First-principles data

HSE gives SrO (space group P63/mmc) a computed direct band gap of 4.97 eV. Experiment gives SrO (Fm-3m) a smallest direct gap of 5.79 eV (at X, at an unstated temperature, by optical measurements, on a single crystal).
HSE predicts that ordered Hg0.5Cd0.5SiAs2 (space group Pc) has a computed direct band gap of 1.09 eV.
HSE gives K2MgSiS4 (space group I-42m) a computed direct band gap of 4.89 eV.
HSE gives garnet-type Li3Eu3Te2O12 a computed direct band gap of 3.51 eV.
r2SCAN+rVV10 gives strontium lead sulfide (SrPbS2) (space group R-3m) a computed direct band gap of 2.12 eV.
HSE gives Ca4SiTe2 (space group Cc) a computed direct band gap of 1.67 eV and a computed energy gap including spin-orbit interaction of 1.37 eV.
r2SCAN+U gives copper iron molybdenum oxide (CuFeMo2O8) (space group C2/c) a computed direct band gap of 0.15 eV.
r²SCAN predicts that ordered K0.5Na0.5AgZnSiO4 (space group P1) has a computed direct band gap of 2.37 eV and a computed energy gap including spin-orbit interaction of 1.93 eV.
HSE gives potassium lithium molybdenum selenide (K3LiMo3Se5) (space group P-1) a computed direct band gap of 1.26 eV and a computed energy gap including spin-orbit interaction of 1.16 eV.
HSE gives Be9Zn3As4Te6 (space group C222) a computed direct band gap of 1.45 eV, a computed energy gap including spin-orbit interaction of 1.26 eV, a mass per unit volume of 5.09 g/cc and a decomposition energy ΔEd (compound minus competing phases) of 75 meV per atom.
HSE gives magnesium zinc beryllium telluride (MgZnBeTe3) (space group P31) a computed direct band gap of 3.21 eV and a computed energy gap including spin-orbit interaction of 2.82 eV.
HSE gives barium tungsten rhenium oxide (Ba2WRe2O12) (space group C2/c) a computed direct band gap of 4.91 eV.
HSE predicts that ScSeS (space group C2/m) has a computed direct band gap of 1.92 eV and a computed energy gap including spin-orbit interaction of 1.85 eV.
HSE predicts that cesium copper vanadium telluride (Cs2CuVTe4) (space group Fddd) has a computed direct band gap of 1.64 eV and a computed energy gap including spin-orbit interaction of 1.34 eV.
r2SCANh predicts that NaAcMg4Zn12N12 (space group P1) has a computed direct band gap of 0.94 eV, a mass per unit volume of 5.72 g/cc and a decomposition energy ΔEd (compound minus competing phases) of 31 meV per atom.
HSE gives Pb2HfO6 (space group P21/c) a computed direct band gap of 1.97 eV.
HSE predicts that Ca3TeO6 (calcium orthotellurate) (space group R-3) has a computed direct band gap of 5.31 eV and a computed energy gap including spin-orbit interaction of 5.02 eV.
HSE gives BaSrAlNbO6 (space group F-43m) a computed direct band gap of 4.49 eV and a computed energy gap including spin-orbit interaction of 4.46 eV.
r2SCAN+rVV10 gives barium gold iodide (BaAuI) (space group Pnma) a computed direct band gap of 1.43 eV.
r²SCAN predicts that SrCu7Mn4Ge4PSe15 (space group P1) has a computed direct band gap of 0.55 eV.
HSE predicts that Ac2MgSiN4 (space group I-4) has a computed direct band gap of 3.23 eV and a computed energy gap including spin-orbit interaction of 2.79 eV.
HSE predicts that Sr4HfO6 (space group R-3c) has a computed direct band gap of 5.37 eV and a computed energy gap including spin-orbit interaction of 5.31 eV.
HSE gives RaSi2S5 (space group I-42d) a computed direct band gap of 4.01 eV and a computed energy gap including spin-orbit interaction of 4.00 eV.
HSEsol gives Ti(CO3)2 (space group P-3) a computed direct band gap of 4.19 eV, a mass per unit volume of 2.72 g/cc and a decomposition energy ΔEd (compound minus competing phases) of 2 meV per atom.